At the PBEsol level, a (100)-oriented surface of α-ZrSi (6.9 Å thin film) shows a workfunction of 2.78 eV.

According to r²SCAN, a nanosheet of ordered Sn$_{0.75}$Ge$_{0.25}$TeSe (remark: doubtful) has a workfunction of 5.13 eV.

According to r²SCAN+rVV10, a (001)-oriented surface of MnFe$_2$Co$_2$ (Immm, No. 71) (6.1 Å thin film) (remark: doubtful) has a workfunction of 4.65 eV.

At the PBEsol level, a (100)-oriented film of ordered PtGe$_{0.5}$Si$_{0.5}$ (approximately 10 Å in thickness, {110}-oriented with respect to the parent tetragonal axes) (remark: doubtful) shows a workfunction of 4.91 eV.

According to LDA, a nanosheet of HfTaSe$_2$Te$_2$ (Pm, No. 6) (1-layer slab) (remark: doubtful) has a workfunction of 5.06 eV.

According to PBEsol, the (010) surface of Cu2CdSnO4 (C2/m) (4.9 Å film) has a workfunction of 4.94 eV.

According to PBEsol, a (10-10)-oriented surface of MnNbP$_2$ (P-3m1, No. 164) (11.3 Å thin film) has a workfunction of 4.94 eV.

According to PBEsol, a (11-20)-oriented surface of delafossite PdCoO$_2$ (8.4 Å thin film) has a workfunction of 4.70 eV. In the lab, PdCoO2 (R-3m) shows a work function of 7.8 eV (single crystal, (0001) face, scanning tunnelling microscopy).